With r²SCANh, we obtain for SiCl$_{2}$F$_{3}$I in Cmce (P = 0.5 GPa) a computed bandgap energy of 2.90 eV. Calculations on iron(II,III) sulfide in C2/m with r²SCAN+rVV10 yield a computed bandgap energy of 0.00 eV. Calculations on CsY5S8 in C2/m with HSE06 yield a computed bandgap energy of 3.15 eV. Calculations on PdTe2 in P-3m1 (-1.5% biaxial strain in the (10-10) plane) with MGGAC yield a computed bandgap energy of 0.00 eV. Experimentally, unstrained PdTe2 (P-3m1) has a band gap of 0 eV (a metal, no gap). With PBEsol, we obtain for Sc$_{2}$FeAl$_{4}$Ge$_{2}$ in I4/mmm a computed bandgap energy of 0.00 eV. Calculations on FeNi$_{5}$Pt in Imm2 with PBEsol yield a computed bandgap energy of 0.00 eV. With HSE06@PBE, we obtain for M-yttrium tantalate a computed bandgap energy of 5.99 eV. As measured, it has an optical gap of 5.0 eV (single crystal, absorption edge from Tauc plots of polarized transmittance). Calculations on alpha-cadmium diphosphide (+2% (100) biaxial strain) with LDA yield a computed bandgap energy of 1.21 eV. Experimentally, unstrained CdP2 (P43212) has a band gap of 2.06 eV (single crystal, 300 K). With B3PW91, we obtain for CaN$_{6}$ in Fddd (-1.2% (100) biaxial strain) a computed bandgap energy of 5.07 eV. Calculations on Al$_{3}$GaS$_{4}$F$_{4}$ in P3m1 with HSE06+D3 yield a computed bandgap energy of 4.99 eV. With HSE06+D3(BJ), we obtain for Zr3STe5 in P3m1 a computed bandgap energy of 0.00 eV. With MS2, we obtain for RbAlBiH in P3m1 a computed bandgap energy of 1.02 eV. With evGW@r²SCAN, we obtain for GeSe2 in I-42d (+2.4% biaxial strain in the (001) plane, other dimensions held) a computed bandgap energy of 3.53 eV. Experiment gives unstrained GeSe2 (P21/c) a band gap of 2.74 eV (at an unstated temperature). Calculations on ordered HfSe$_{1.25}$S$_{0.75}$ in Pm (33% unlike-species pairs, Pm ordering) with r²SCAN+D3(BJ) yield a computed bandgap energy of 0.79 eV. With PBEsol, we obtain for La$_{8}$Hg$_{2}$Ag in C2/m a computed bandgap energy of 0.00 eV. Calculations on Nb2Co2SiGe in P-4m2 (-1.2% uniaxial strain along [001]) with WC yield a computed bandgap energy of 0.87 eV. Calculations on Cd$_{4}$TaNbO$_{9}$ in P3c1 with BEEF-vdW yield a computed bandgap energy of 2.43 eV. Calculations on Ca$_{4}$SbBr$_{5}$ in C2/m (+1.5% strain applied along the [010] axis) with HSE06 yield a computed bandgap energy of 2.28 eV. With HSE06, we obtain for MnRh$_{5}$Ag$_{2}$ in I4/mmm (remark: not the ground state) a computed bandgap energy of 0.00 eV. Calculations on Mo$_{3}$Se$_{2}$Te$_{4}$ in P$\bar{6}$m2 with LDA yield a computed bandgap energy of 0.40 eV. With HSE06, we obtain for Rh$_{3}$NiAl$_{4}$ in P4/mmm a computed bandgap energy of 0.00 eV. With HSE06, we obtain for Cs$_{3}$MnCl$_{5}$ in I4/mcm a computed bandgap energy of 5.46 eV. With PBEsol, we obtain for β-MoB in Cmcm (-0.8% uniaxial strain along [010]) a computed bandgap energy of 0.00 eV. When unstrained MoB (β, Cmcm) is measured, the band gap is 0 eV (metallic, no gap). Calculations on CaLa$_{2}$TiO$_{6}$ in R$\bar{3}$ (constrained to the CaLa$_{2}$ZrO$_{6}$ lattice) with HSE06 yield a computed bandgap energy of 4.66 eV. With r2SCAN, we obtain for In$_{2}$AlSe$_{4}$ in P$\bar{4}$2$_{1}$m a computed bandgap energy of 0.00 eV. Calculations on SnGe$_{5}$Se$_{5}$Te in P2/m (P = 3 GPa) with AM05 yield a computed bandgap energy of 0.00 eV. With PBEsol+DMFT, we obtain for Cu$_{2}$MoO$_{4}$ in C2/c a computed bandgap energy of 0.63 eV. Calculations on vanadium pentasulfide in P2$_{1}$/m (+1% strain applied along the [010] axis) with r²SCAN+D3(BJ) yield a computed bandgap energy of 0.00 eV. Calculations on ordered SnS$_{0.25}$Se$_{0.75}$ in C2/m (-1.6% strain applied along the [001] axis) with r2SCAN yield a computed bandgap energy of 0.00 eV. When unstrained SnS0.25Se0.75 (alloy, Pnma) is measured, the band gap is 0.99 eV (77 K). With HSE06@PBE, we obtain for ordered Cd$_{0.5}$Mg$_{0.5}$Se in P3m1 a computed bandgap energy of 2.09 eV. With r2SCAN, we obtain for LaCu$_{3}$As$_{2}$ in P$\bar{3}$m1 a computed bandgap energy of 0.00 eV. Calculations on HgB2C8N8 in P-3m1 with r²SCAN+rVV10 yield a computed bandgap energy of 5.09 eV.